## HfTa4W5 in No. 123, +2.4% shear strain between [100] and [001]
PBEsol results
calculated band gap: 0.00 eV

## molybdenum diphosphide (MoP2) in No. 205
PBEsol+DMFT results
largest lasting moment of a d shell in the paramagnet: 2.011 μB
largest instantaneous moment of a d shell: 2.553 μB

## F4La2SrTe2 in No. 139
HSE12s results
calculated band gap: 1.31 eV

## S3Se3SnTi2 in No. 156
r2SCAN+rVV10 results
density: 4.580 g/cm³
mean distance to the nearest neighbour: 2.529 Å
lattice constant a: 3.570 Å
lattice constant c: 17.98 Å
mean distance from the Ti site to its 6 nearest neighbours: 2.533 Å

## B20-type manganese monogermanide, +2% biaxial strain in the (111) plane, other dimensions held
r2SCAN results
net moment: 1.34 μB/atom
observed: unstrained MnGe (cubic B20 (FeSi type), P213): saturation moment per atom = 1 μB (ceramic, high-field magnetisation)

## C8H32N4O16P4 in No. 82, at 2 GPa
HSE06+D3(BJ) results
calculated band gap: 7.61 eV

## GePd2 in No. 129, +2.4% biaxial strain in the (001) plane
PET-MAD-S 1.6 (machine-learned potential) results
energy relative to the unstrained cell: 12.28 meV/atom
mean in-plane stress, positive in tension: 5.018 GPa

## ordered In2.5Ga0.5Te4 in No. 82
PBEsol results
energy of formation: -0.21 eV/atom

## hafnium silicon selenide (HfSiSe) in No. 129, +2% biaxial strain in the (100) plane, other dimensions held
PET-OMat-S (machine-learned potential) results
remark: without LO-TO splitting
top optical phonon: 325 cm-1

## Ag2MgO2Se2Sr2 in No. 139
r2SCAN results
mean electron mass: 0.23 m_e

## Mg2CuAlS4 in I-42m, on the lattice of Mg2CuAlSe4
HSE06 results
calculated smallest direct gap: 2.852 eV

## BSiTi3 in No. 63
SevenNet-l3i5 (machine-learned potential) results
volume: 14.2 Å³/atom

## AgAuS in No. 46
TPSS results
onset of strong absorption (10 per μm): 1.484 eV
reflectance at 589 nm: 32.25 %
refractive index at 589 nm: 3.351
extinction coefficient at 589 nm: 0.925
refractive index at 193 nm: 1.610
extinction coefficient at 193 nm: 1.573

## Pt5InGe in P4/mmm
MACE-MPA-0 (machine-learned potential) results
volume: 16.6 Å³/atom

## scandium oxide (Sc2O3) in No. 61, +2.4% biaxial strain in the (100) plane
DD-r2SCANH results
calculated band gap: 6.56 eV
observed: unstrained Sc2O3 (cubic, Ia-3): band gap = 6.0 eV

## hexagonal rubidium hexafluoromanganate(IV), spins alternating (0001) planes
GW (G0W0 from HSE06) results
calculated band gap: 8.30 eV

## ordered SnS0.2Te0.8 in No. 44, at 6 GPa
PBEsol results
volume: 26.9 Å³/atom

## rhombohedral AlBiO3 in No. 161, -1% biaxial strain in the (10-10) plane
HSE06 results
mean electron mass: 0.35 m_e

## lanthanum(III) telluride (La2Te3) in No. 70
r2SCAN results
remark: doubtful: it includes the strain energy of another functional's geometry
energy of formation: -1.82 eV/atom
observed: La2Te3 (I-43d): formation enthalpy = -724 kJ/mol (298 K)

## ordered Mg0.25Cd0.5Hg0.25S in No. 121
PBEsol results
mean electron mass: 0.14 m_e

## Y3CuO in P4/mbm
LAK results
remark: doubtful: it includes the strain energy of another functional's geometry
energy of formation: -1.27 eV/atom

## Ni4Pt4Cu in I4/mmm, +1.5% biaxial strain in the (110) plane
PBEsol results
lattice constant a: 7.896 Å
lattice constant c: 3.724 Å
density: 15.44 g/cm³
mean distance to the nearest neighbour: 2.566 Å
shortest distance from Cu to its first shell of neighbours: 2.609 Å
longest distance from Cu to its first shell of neighbours: 2.696 Å

## Mn3CoIn4 in P4/mmm
r2SCAN results
density of states within about 0.2 eV of the Fermi level: 0.642 states/eV per atom
spin polarisation near the Fermi level: -49.72 %
largest spin moment on one atom: 3.836 μB

## Ca2TaCo4Si3 in P-4m2, on the lattice of Ca2TaIr4Si3
HSE06 results
calculated band gap: 0.00 eV